Computed values

DFT-LDA gives Al2LuScO6 (space group I-42m) a formation enthalpy of -3.5 eV per atom.
RPBE gives MoWTaP3 (space group P-6m2) (P-6m2 site ordering, fraction of unlike pairs = 14%) a calculated bandgap energy of 0.0 eV.
DFT (PBE) gives Zn5Hg3S8 (space group Pm) (uniaxial strain ε = +1% along [010]) a harmonic mean of the directional hole effective masses of 0.354 m₀.
r2SCAN meta-GGA gives TlAu2Y (space group Fm-3m) a lowest zone-center optical phonon frequency (negative if imaginary) of 67.26 cm-1.
DFT (PBE) predicts that NbTaC2 (space group R-3m) (uniaxial strain ε = +3% along [11-20]) has a volume of 11 Å³/atom.
DFT (PBE) gives RuCo2Cu (space group Cm) (-1.5% biaxial strain in the (100) plane) a first-shell Cu bond distance (max.) of 2.650 Å.
PET-OMat-S (machine-learned potential) gives CrTaN2 (space group P3m1) a bulk elastic modulus of 200 GPa.
DFT (PBE) gives Rb2Cs2Se3S3 (space group Cm) an electron effective mass m* of 0.66 m₀.
PET-OMat-S (machine-learned potential) predicts that full-Heusler GaCo2Mn has a volume of 12 Å³/atom.
revPBE gives HfAl2BaO6 (space group P4/mmm) a harmonic mean of the directional hole effective masses of 2.251 m₀.
DFT (PBEsol) predicts that GaInZn3O6 (space group R3m) has a harmonic mean of the directional hole effective masses of 0.929 m₀.
DFT (PBE) gives PtIrW2 (space group Pmm2) a lattice parameter a of 2.775 Å, a length of lattice vector b of 4.493 Å, a unit-cell parameter c of 4.918 Å, a theoretical density of 20.45 g/cc and an avg. NN distance rNN of 2.756 Å.
DFT (PBEsol) predicts that FeSi2 (space group Fmmm) has a calculated bandgap energy of 0.0 eV. In experiments on FeSi2 (Cmce), the band gap is 0.88 eV (thermal gap, extrapolated to 0 K, intrinsic resistivity).
PBE+U predicts that Pd7Gd3BC (space group P63/mmc) has a lattice parameter a of 5.551 Å and a unit-cell parameter c of 15.10 Å.
PET-OMat-S (machine-learned potential) gives CoRhRuTa (space group Pmmm) a shear modulus (VRH average) of 125.5 GPa, a VRH Young's modulus of 321.5 GPa, a VRH Poisson's ratio of 0.281, a polycrystalline P-wave velocity of 5.577 km s⁻¹, a transverse elastic wave velocity in the polycrystal of 3.078 km s⁻¹ and a Debye temperature ΘD from the average sound velocity of 424.6 K.
PBE+D3(BJ) predicts that wurtzite MgO (space group P63mc) has a volume of 12 Å³/atom. In experiments on MgO (Fm-3m), the volume is 9.35 Å³/atom (300 K, diffraction).